First-principles data

Ti$_2$Hf$_2$SSe$_7$ in P3m1, no. 156 | r2SCAN+D3(BJ) (remark: without LO-TO splitting) | highest Γ-point phonon frequency: 322 cm^-1
ordered AlP$_{0.75}$As$_{0.25}$ in I$\bar{4}$2m, no. 121 | GGA-PBEsol (remark: without LO-TO splitting) | highest Γ-point phonon frequency: 428 cm^-1
HgMg$_3$S$_2$Se$_2$ in R3m, no. 160 | r2SCAN+D3(BJ) (remark: without LO-TO splitting) | highest Γ-point phonon frequency: 380 cm^-1
Zn$_2$AgNi$_2$Ca in P$\bar{3}$m1, no. 164 | MACE-MPA-0 (machine-learned potential) (remark: without LO-TO splitting) | highest Γ-point phonon frequency: 190 cm^-1
BiSBr in P2$_1$/m, no. 11, +1.6% equibiaxial strain in (100) | LDA (remark: without LO-TO splitting) | highest Γ-point phonon frequency: 260 cm^-1 [lab value: BiSBr (Pnma): highest zone-centre phonon 287 cm⁻¹ (at room temperature, by Raman spectroscopy, on crystals)]
ordered Zr$_{0.5}$Ti$_{0.5}$Se$_2$ in P2/m, no. 10, +1.5% equibiaxial strain in (100) | r2SCAN+D3(BJ) (remark: without LO-TO splitting) | highest Γ-point phonon frequency: 279 cm^-1
Zn$_2$Li$_2$AsP in Cm, no. 8 | r²SCAN (remark: without LO-TO splitting) | highest Γ-point phonon frequency: 342 cm^-1
Lu$_2$Si$_2$O$_7$ in P2$_1$/c, no. 14 | r²SCAN (remark: without LO-TO splitting) | highest Γ-point phonon frequency: 1151 cm^-1
Hf2Ru in P4/mmm, on the lattice of Ta2Ru | HSE (remark: without LO-TO splitting) | highest Γ-point phonon frequency: 248 cm^-1
Sn$_4$PbMgSe$_6$ in P2/m, no. 10, strained +2.4% in shear between [001] and [010] | r²SCAN (remark: without LO-TO splitting) | highest Γ-point phonon frequency: 199 cm^-1
Zn$_5$OSe$_4$ in I$\bar{4}$m2, no. 119 | GGA-PBEsol (remark: without LO-TO splitting) | highest Γ-point phonon frequency: 347 cm^-1
Ta$_4$Ti in R$\bar{3}$m, no. 166, -1.2% equibiaxial strain in (0001) | PET-OMAD-S (machine-learned potential) (remark: without LO-TO splitting) | highest Γ-point phonon frequency: 198 cm^-1
GeZr3O8 in I-42m | r²SCAN (remark: without LO-TO splitting) | highest Γ-point phonon frequency: 763 cm^-1
ordered AlAs$_{0.5}$Sb$_{0.5}$ in P$\bar{4}$m2, no. 115 | GAM (remark: without LO-TO splitting) | highest Γ-point phonon frequency: 343 cm^-1
IrRhCdGa in F-43m | PET-OMat-S (machine-learned potential) (remark: without LO-TO splitting) | highest Γ-point phonon frequency: 201 cm^-1
BaTlO6I in P312 | GGA-PBEsol (remark: without LO-TO splitting) | highest Γ-point phonon frequency: 666 cm^-1
Zr$_2$MoN in Immm, no. 71 | r²SCAN (remark: without LO-TO splitting) | highest Γ-point phonon frequency: 701 cm^-1
SrCdSn2O6 in R3 | GGA-PBEsol (remark: without LO-TO splitting) | highest Γ-point phonon frequency: 712 cm^-1
PbV$_2$ in I4/mmm, no. 139, in the unit cell of Ta$_2$Pb | GGA-PBEsol (remark: without LO-TO splitting) | highest Γ-point phonon frequency: 186 cm^-1
Ti3Mo2Pd in P4/mmm | GGA-PBEsol (remark: without LO-TO splitting) | highest Γ-point phonon frequency: 293 cm^-1
V2In3 in C2/m | r²SCAN (remark: without LO-TO splitting) | highest Γ-point phonon frequency: 313 cm^-1
Sn$_3$GeS$_2$Se$_6$ in P3m1, no. 156 | LDA (remark: without LO-TO splitting) | highest Γ-point phonon frequency: 323 cm^-1
AgBS$_2$ in C2/c, no. 15, -3% equibiaxial strain in (001) | r2SCAN+D3(BJ) (remark: doubtful: it relaxed to a cell whose proportions differ from the given one's by over 8%; without LO-TO splitting) | highest Γ-point phonon frequency: 814 cm^-1
Be4CdTe5 in I-4m2, +1.6% uniaxial strain along [001], other dimensions held | GFN1-xTB (tight binding) (remark: without LO-TO splitting) | highest Γ-point phonon frequency: 622 cm^-1
Mo$_2$V$_5$ in I4/mmm, no. 139 | r²SCAN (remark: without LO-TO splitting) | highest Γ-point phonon frequency: 291 cm^-1
ZnTiTeO6 in P312 | r²SCAN (remark: without LO-TO splitting) | highest Γ-point phonon frequency: 682 cm^-1
NiCo$_2$YB in P4/mmm, no. 123 | HSE (remark: doubtful: a missing or small moment may come from starting with too little spin, or none; without LO-TO splitting) | highest Γ-point phonon frequency: 604 cm^-1
BeLi$_2$Si in F$\bar{4}$3m, no. 216 | GGA-PBEsol (remark: without LO-TO splitting) | highest Γ-point phonon frequency: 482 cm^-1
GaZn$_3$AlSe$_6$ in R3m, no. 160 | r2SCAN+D3(BJ) (remark: without LO-TO splitting) | highest Γ-point phonon frequency: 353 cm^-1
MgHg$_3$Se$_2$Te$_2$ in R3m, no. 160 | PET-MAD-S 1.6 (machine-learned potential) (remark: without LO-TO splitting) | highest Γ-point phonon frequency: 265 cm^-1
PdNi$_3$ in I4/mmm, no. 139, in the unit cell of Pt$_3$Pd | MACE-MPA-0 (machine-learned potential) (remark: without LO-TO splitting) | highest Γ-point phonon frequency: 116 cm^-1
TiYN$_2$ in R$\bar{3}$m, no. 166 | r²SCAN (remark: without LO-TO splitting) | highest Γ-point phonon frequency: 593 cm^-1